r2SCAN0 run on TeAs2 (#164), +1.5% [1-100] uniaxial strain (remark: doubtful) finished: computed band gap = 0.33 eV
r²SCAN run on CuCdHgGaSe4 (#82) finished: mean atomic volume = 25.4 Å³/atom
PET-OMAD-S (machine-learned potential) run on Ga4Al3P2As5 (#44) finished: mean atomic volume = 22.0 Å³/atom
PBEsol run on body-centered cubic strontium, (111)-plane biaxial strain: +1.5% finished: mean atomic volume = 52.5 Å³/atom [lab value: unstrained Sr (Fm-3m): volume 56.32 Å³/atom (diffraction)]
r²SCAN run on ordered Ba0.75Sr0.25Po (#221) finished: B0 = 28 GPa
MS-PBEl run on Hf2P3 (#63) finished: average DOS within approximately ±0.2 eV of the Fermi level = 0.395 states/eV per atom
HSE06 run on Li3CuF6 (R3) (remark: doubtful) finished: electron effective mass m* = 6.75 m0
r²SCAN run on diniobium nitride (#141) finished: enthalpy of formation = -0.96 eV atom⁻¹ [lab value: Nb2N (phase not stated): formation enthalpy -0.87451 eV/atom (298.15 K)]
HSE06 run on Ti3Pt3Ge2Si (#44) finished: computed band gap = 1.69 eV
r2SCAN0 run on ordered GaTe0.5Se0.5 (#187) finished: computed band gap = 2.06 eV [lab value: GaTe0.5Se0.5 (alloy, monoclinic, C2/m): band gap 1.8 eV (nanostructure, photoluminescence)]
OFR2 run on BiN2F5 (#71), (100)-plane biaxial strain: +1.5% finished: computed band gap = 2.75 eV
r2SCAN0 run on FeTeCl7 (#1) finished: computed band gap = 4.33 eV
MACE-MPA-0 (machine-learned potential) run on RuCo2NiGe4 (Pm) finished: frequency of the lowest Γ-point optical mode (negative values denote imaginary frequencies) = 98.11 1/cm
r²SCAN run on Bi2TeO6 (Cmce), -3% biaxial strain in the (100) plane finished: computed lowest direct bandgap = 2.146 eV
HSEsol run on MgCdAgInS4 (Cm), +1.8% shear strain between [001] and [010] finished: computed band gap = 1.43 eV
PET-OMAD-S (machine-learned potential) run on Cd4SnSe2Te3 (#44) finished: G_VRH = 24.44 GPa, isotropic Young's modulus in the Voigt–Reuss–Hill (VRH) scheme = 64.04 GPa, νH = 0.310, aggregate compressional wave velocity VP = 3.527 km s⁻¹, S-wave velocity of the polycrystalline material = 1.850 km s⁻¹, Debye temperature ΘD from the average sound velocity = 208.5 K
PBEsol run on Rb2CaPbBr6 (#225) finished: electron effective mass m* = 0.41 m0
OFR2 run on CsErO2 (#166) finished: magnetic moment per atom = 0.75 Bohr magnetons per atom
r²SCAN run on RhPdP (#129), at the lattice parameters of RhPdAs finished: average DOS within approximately ±0.2 eV of the Fermi level = 0.190 states/eV per atom, G_VRH = 36.21 GPa, isotropic Young's modulus in the Voigt–Reuss–Hill (VRH) scheme = 96.16 GPa, second-order elastic constant C11 = 164.5 GPa, second-order elastic constant C12 = 92.91 GPa, second-order elastic constant C13 = 33.05 GPa
SG4 run on gamma-tellurium dioxide, +2% [001] uniaxial strain finished: mean atomic volume = 15.3 Å³/atom [lab value: unstrained TeO2 (P212121): volume 15.23 Å³/atom (diffraction)]
LDA run on TiNb9 (P4/mmm) finished: average DOS within approximately ±0.2 eV of the Fermi level = 1.672 states/eV per atom
HSEsol run on Sb3Se4 (#176) finished: average DOS within approximately ±0.4 eV of the Fermi level = 0.379 states/eV per atom
PET-OMAD-S (machine-learned potential) run on Pb2W2N5 (#12) finished: enthalpy of formation = -0.10 eV atom⁻¹
HSE06 run on Rh3In4 (#166) finished: computed band gap = 0.00 eV
PET-OMat-S (machine-learned potential) run on TiCr6Ge6 (#191) finished: frequency of the lowest Γ-point optical mode (negative values denote imaginary frequencies) = 92.33 1/cm
LAK run on NaHgPbSb (#216) finished: electron effective mass m* = 0.12 m0
rev-vdW-DF2 run on AuCu I, -0.8% [110] uniaxial strain (remark: doubtful) finished: avg. Fermi velocity vF = 9.307 10⁵ m/s
rVV10 run on silicon monosulfide (#36), +0.75% [100] uniaxial strain (remark: doubtful: the gap is so narrow that the bands may be crossed or inverted) finished: computed band gap = 0.06 eV
HSEsol run on Ti2Ge (#140) finished: mean atomic volume = 15.6 Å³/atom
PBEsol run on Ta2MoO6 (#162) (remark: doubtful) finished: mean atomic volume = 11.4 Å³/atom
HSE06 run on Hf2Sn2SSe7 (P3m1) finished: computed lowest direct bandgap = 1.599 eV
LDA run on B8 beryllium telluride, external pressure of 20 GPa finished: average DOS within approximately ±0.2 eV of the Fermi level = 0.156 states/eV per atom, avg. Fermi velocity vF = 6.506 10⁵ m/s